Compound & Symmetry & Method & Atomic volume [Å3/atom] & measured \\
\hline
orthorhombic GaS (gallium monosulfide) & Pnnm & DFT (r2SCAN) & 22.8 & GaS (P63/mmc): volume = 21.57 Å³/atom (diffraction) \\